orthorhombic NiTiSi2 [Pmn2_1, No. 31] by r²SCAN => atomic volume 13 A^3/atom
Ga2SeTe2 [Imm2] by M06 => calculated electronic band gap 2.6 eV; vs lab value: Ga2SeTe2 (defect zincblende with ordered vacancy planes, F-43m): band gap = 1.22 eV (optical transmission and reflectance)